Simulation summary

anisotropic Eliashberg theory in r²SCAN predicts that Mo₃ScB₄ (space group Pmm2, orthorhombic) has an anisotropic Eliashberg T_c (r2SCAN) of 0.2 K. HSE06 gives HgBC₄N₄ (space group R3̄, rhombohedral) a computed minimum direct energy gap of 5.61 eV. r²SCAN+rVV10 gives LuBr3 (space group P63/mmc) a magnetization M of 0.00 Bohr magnetons per atom. r²SCAN predicts that Al₄AuNi (space group I4₁/amd, tetragonal) has a magnetization M of 0.00 Bohr magnetons per atom. r²SCAN+rVV10 gives BiO(NO3) (space group Cm) a volumetric mass density of 6.22 g cm⁻³, a decomposition energy ΔE_d (compound minus competing phases) of 116 meV/atom and a cohesive energy per atom of 3.82 eV per atom. Experimentally, BiO(NO3) (phase not stated) has a density of 4.93 g/cm³ (298 K). PBEsol gives RbC₃ (space group P3̄m1, trigonal) an e-ph-limited resistivity at 300 K, minimised over current direction of 8.73 μΩ·cm, a ρ_max/ρ_min over crystal directions of 34.13 and a square-wire resistivity ρ (w = 8 nm, T = 300 K) of 17.9 μΩ·cm. r²SCAN, from the optical spectrum gives BeAu (space group P2₁3, cubic) a free-carrier plasma energy of 5.31 eV. r²SCAN predicts that NaBa3N (space group Pm-3m) has a computed energy band gap of 0.00 eV. When NaBa3N (P63/mmc) is measured, the band gap is 0 eV (metallic, no gap). r²SCAN gives TiNbSbO6 (space group P-1) a computed Kane parameter E_p for the transition across the lowest direct bandgap of 0.00 eV. an independent-particle absorption spectrum (r²SCAN, shifted to HSE06's gap) predicts that Cd(SeCN)2 (space group P21/c) (gap: HSE06, wavelength: 589, thickness: 500) (remark: on HSE06's gap) has an optical absorption coefficient α at 589 nm of 0.00 per μm, a photovoltaic efficiency limit for an absorber thickness of 500 nm of 0.0 %, a 589 nm refractive index of 2.08, a 589 nm birefringence of 0.452 and a constringence of 18.7. r²SCAN predicts that CuMgGe (space group F4̄3m, cubic) has a volume per atom of 16.9 Å3/atom. r²SCAN+rVV10 predicts that PbBa₂O₃ (space group P2, monoclinic) has a magnetization M of 0.00 Bohr magnetons per atom. r²SCAN gives TiPtBa₂O₆ (space group Fm3̄m, cubic) (remark: without LO-TO splitting) a highest Γ-point phonon frequency of 745 cm⁻¹. Boltzmann equation in r²SCAN predicts that calcite-type ScBO₃ (temperature: 300, grain: 20) has a lattice thermal conductivity (κ_xx + κ_yy + κ_zz)/3 at 300 K (r2SCAN, BTE) of 17.94 W m-1 K-1, a lowest directional κ_L at 300 K (r2SCAN, phonon BTE) of 17.18 W m-1 K-1, an anisotropy factor κ_lat(max)/κ_lat(min) at T = 300 K from the BTE with the r2SCAN meta-GGA of 1.07, an average phonon broadening relative to mode frequency at 300 K from the BTE with the r2SCAN functional of 1.1 %, a coherence fraction κ_C/(κ_P + κ_C) at 300 K from r2SCAN BTE calculations of 2 % and a phonon thermal conductivity for 20 nm grains at 300 K calculated with r2SCAN of 7.5 W m-1 K-1. In experiments on it, the thermal conductivity is 23 W/(m K) (along c, 300 K, absolute steady-state longitudinal heat flow). r²SCAN, from the optical spectrum gives GaPd₂Ca₂ (space group C2/c, monoclinic) a free-carrier plasma energy of 2.93 eV. r²SCAN+rVV10 gives AlTi₂ScC (space group P4/mbm, tetragonal) a volumetric mass density of 3.85 g cm⁻³, a cohesive energy per atom of 5.75 eV per atom and a N(E_F) of 0.657 per eV per atom. r²SCAN+D4 predicts that AlAsCl₈ (space group F4̄3m, cubic) has a computed minimum direct energy gap of 0.91 eV. r²SCAN gives Ba2PbBrCl5 (space group Cm) an E_form of -2.36 eV per atom. r²SCAN predicts that RbSbB₂O₆ (space group Cc, monoclinic) has an E_form of -2.21 eV per atom. r²SCAN gives Cs2CaSiO4 (space group Pnma) a r2SCAN electronic dielectric constant of 2.93. HSE06 gives ordered In₁.₅Al₀.₅O₃ (space group R3, rhombohedral) a computed energy band gap of 3.39 eV. r²SCAN predicts that SnIn₂Ca (space group I4/mmm, tetragonal) has a volume per atom of 26.2 Å3/atom. r²SCAN gives FeKSeS (space group C2, monoclinic) a maximum on-site magnetic moment of 3.27 μB, a saturation magnetization of 0.00 T and an energy by which FM order is favored over the best competing order of -540 meV per magnetic atom. r²SCAN+rVV10 with independent particles and HSE06's gap, where absorption reaches 1 per μm gives NaCuS (space group P-6m2) (remark: by direct transitions alone, 0.15 eV above the indirect gap) a photon energy at which the absorption coefficient reaches 1 μm⁻¹ of 1.52 eV. r²SCAN+rVV10 predicts that RuZr₃CsSb₃ (space group P6₃/m, hexagonal) has an ω_p,max/ω_p,mid of 11.1. r²SCAN gives CsAgO2 (space group Cmcm) (remark: or more) an electron effective mass in the heaviest direction of 50 m0. r²SCAN predicts that Ga₂SrN₂ (space group R3̄m, rhombohedral) has a computed minimum direct energy gap of 1.19 eV. r²SCAN+rVV10 predicts that InCdAsS (space group R3m, rhombohedral) has a computed Kane parameter E_p for the transition across the lowest direct bandgap of 6.33 eV and a computed absorption onset offset E_onset − E_g of 0.15 eV. r²SCAN, of the electrons alone, at long wavelengths gives NaMgBO3 (space group C2/m) an optical index n of 1.613 and a birefringence of 0.067. r²SCAN predicts that Pb₂Na₂O₃ (space group C2/m, monoclinic) has a volumetric mass density of 5.57 g cm⁻³, a decomposition energy ΔE_d (compound minus competing phases) of 34 meV/atom and a cohesive energy per atom of 3.69 eV per atom. r²SCAN predicts that Sr3Ir4Sn4 (space group I-43m) has a volumetric mass density of 9.37 g cm⁻³, a decomposition energy ΔE_d (compound minus competing phases) of -27 meV/atom, a cohesive energy per atom of 4.85 eV per atom and a N(E_F) of 0.69 per eV per atom. a calculation of effective masses (r²SCAN on HSE06+D3's structure, without spin-orbit coupling) gives HfSe₂ (space group R3̄m, rhombohedral) a m_h* along the lightest direction of 0.41 m0, a largest principal effective mass of holes of 0.51 m0, a splitting between the top two valence bands at the VBM of 0.00 eV, a minimum interband spacing to the next-higher band over near-edge electron states of 2.92 eV and a minimum splitting between the top two valence bands near the VBM of 0.00 eV.